Computed values

We ran PBE+D3(BJ) on hexagonal TaTiS2Te2 [P-6m2] and found that its average DOS within approximately ±0.2 eV of the Fermi level is 0.836 states/eV per atom. We ran PBEsol on CsRb5Au2Ge8 [Pmm2] (-0.8% biaxial strain in the (001) plane) and found that its maximum first-shell Cs–neighbour separation r_max is 3.974 Å and its relative change in the (001) interplanar spacing is 0.197 %. We ran PBEsol on ZrC [P63mc] (-3% biaxial strain in the (0001) plane) and found that its length of lattice vector a is 3.541 Å, its lattice parameter c is 46.23 Å, its D_calc is 5.465 g/cm³, its mean nearest-neighbour distance is 2.162 Å, its shortest C nearest-neighbour distance is 2.148 Å and its maximum first-shell C–neighbour separation r_max is 2.202 Å. When unstrained ZrC (Fm-3m) is measured, the density is 6730 kg/m³, or 6.73 g/cm³. We ran PET-OMat-S (machine-learned potential) on L10 MgIn (ε_biax = -2% in the (110) plane) (remark: doubtful: it relaxed to a cell whose proportions differ from the given one's by over 8%) and found that its atomic volume is 23 Å^3/atom. As measured, unstrained MgIn (P4/mmm) has a volume of 23.03 Å³/atom (diffraction). We ran PBE on orthorhombic ordered Sn0.5Si0.5O2 [Cmmm] (+1% axial strain along [001] at fixed cross-section) (remark: without LO-TO splitting) and found that its maximum zone-center phonon frequency (no LO-TO splitting) is 791 cm-1. We ran PET-OMAD-S (machine-learned potential) on a sheet of InS (+0.75% uniaxial strain in its plane, at right angles to a shortest lattice vector) and found that its E_strain is 0.261 meV/atom and its uniaxial stress as force per unit width (positive for tension) is 0.361 N/m. When cubic gold monosulfide [Fm-3m] is calculated with SCAN, the atomic volume is 18 Å^3/atom. We ran MACE-MPA-0 (machine-learned potential) on tetragonal CuZn2O3 [I-4m2] and found that its bulk modulus B0 is 120 GPa. We ran MACE-MPA-0 (machine-learned potential) on Cr2ZrTiN4 [Pmm2] (+1.5% uniaxial strain along [010]) and found that its E_strain is 2.055 meV/atom and its stress along the uniaxial loading direction (positive for tension) is 4.388 GPa. When tetragonal Hf2Zr4Ni3Pt3Ge6 [P-4m2] is calculated with PBEsol, the length of lattice vector a is 4.209 Å, the lattice parameter c is 18.08 Å, the D_calc is 9.948 g/cm³, the mean nearest-neighbour distance is 2.575 Å, the shortest Pt nearest-neighbour distance is 2.614 Å and the maximum first-shell Pt–neighbour separation r_max is 2.639 Å. We ran PET-OMat-S (machine-learned potential) on HfNb [Cmmm] and found that its energy relative to the CuPt-type phase is -86.78 meV/atom. When rhombohedral Pb2ZrSnO6 [R3m] is calculated with PBE, the length of lattice vector a is 5.888 Å, the lattice parameter c is 14.67 Å, the D_calc is 8.146 g/cm³, the mean nearest-neighbour distance is 2.139 Å, the shortest Sn nearest-neighbour distance is 2.054 Å and the maximum first-shell Sn–neighbour separation r_max is 2.134 Å. When monoclinic magnesium germanium nitride [P21/c] is calculated with PBE, the atomic volume is 13 Å^3/atom. We ran LDA on orthorhombic Sn2AsBr [Amm2] (external pressure of 1.5 GPa) and found that its atomic volume is 25 Å^3/atom. When a two-dimensional (2D) nanosheet of HgGeS2 is calculated with LDA (remark: doubtful), the electron work function is 5.8 eV. We ran GFN1-xTB (tight binding) on Ga2PAs [Cm] (-1.6% uniaxial strain along [001]) and found that its E_strain is 1.388 meV/atom and its stress along the uniaxial loading direction (positive for tension) is -1.209 GPa. We ran PBE on rhombohedral Ta5Al2C3 [R-3m] (ε_biax = +1% in the (0001) plane) and found that its length of lattice vector a is 3.131 Å, its lattice parameter c is 49.49 Å, its D_calc is 11.80 g/cm³, its mean nearest-neighbour distance is 2.333 Å, its shortest Ta nearest-neighbour distance is 2.190 Å and its maximum first-shell Ta–neighbour separation r_max is 2.233 Å. We ran LDA on Ta3AlC2 [P63/mmc] (-1.5% uniaxial strain along [0001]) and found that its average DOS within approximately ±0.4 eV of the Fermi level is 0.213 states/eV per atom, its E_strain is 3.305 meV/atom and its stress along the uniaxial loading direction (positive for tension) is -5.117 GPa. We ran PBEsol on rhombohedral ordered GaP0.6As0.4 [R3m] (ε_[0001] = +0.5%, uniaxial) and found that its atomic volume is 21 Å^3/atom. We ran PET-MAD-S 1.6+D3(BJ) (machine-learned potential) on B6O [R-3m] (-1.6% uniaxial strain along [1-100]) and found that its E_strain is 2.852 meV/atom and its stress along the uniaxial loading direction (positive for tension) is -8.177 GPa. We ran PBE on CsCl-type iron monoaluminide (ε_biax = +1.6% in the (001) plane) and found that its atomic volume is 12 Å^3/atom. When unstrained FeAl (Pm-3m) is measured, the volume is 12.32 Å³/atom (diffraction). When Li2GeS3 [Cmc21] is calculated with r2SCAN, the enthalpy of formation is -1.1 eV per atom. We ran MACE-MPA-0 (machine-learned potential) on tetragonal Sc3Y2N5 [I4/mmm] and found that its softest optical mode frequency at q = 0 (negative if unstable) is 123.6 cm-1. We ran r²SCAN+SOC on orthorhombic Ag11CuSn4 [Fmm2] (ε_biax = +3% in the (010) plane) and found that its average DOS within approximately ±0.4 eV of the Fermi level is 0.257 states/eV per atom. When Sr5Cr5Si6 [Cm] (on the lattice of Sr5Mo5Si6) is calculated with PBEsol (remark: doubtful), the net magnetization is 0.3 μB per atom. When zincblende Si0.5Ge0.5 [F-43m] is calculated with PBEsol, the bulk modulus B0 is 81 GPa. When tetragonal NiInCu [I4mm] (external pressure of 3 GPa) is calculated with r2SCAN, the average DOS within approximately ±0.2 eV of the Fermi level is 0.455 states/eV per atom and the mean magnitude of the group velocity on the Fermi surface is 7.282 10⁵ m/s. When Mg2AsI [P3m1] (-2.25% biaxial strain in the (10-10) plane) is calculated with PBE, the E_strain is 7.949 meV/atom and the average in-plane normal stress (+ tensile, − compressive) is -2.136 GPa. When tetragonal Au2SbBi [P4/mmm] is calculated with PBE, the average DOS within approximately ±0.2 eV of the Fermi level is 0.532 states/eV per atom and the mean magnitude of the group velocity on the Fermi surface is 8.302 10⁵ m/s. We ran rSCAN on orthorhombic InGa2As3 [C222] (remark: doubtful: it includes the strain energy of another functional's geometry) and found that its ΔE vs. I-4m2 order is -0.370 meV/atom. When triclinic TiSi2GeO8 [P-1] is calculated with mBJ, the computed bandgap energy is 3.1 eV. We ran r2SCAN on tetragonal ordered NaAgSe0.25S0.25Te0.5 [I4mm] (ε_biax = +3.6% in the (001) plane) and found that its E_strain is 9.270 meV/atom and its average in-plane normal stress (+ tensile, − compressive) is 1.637 GPa.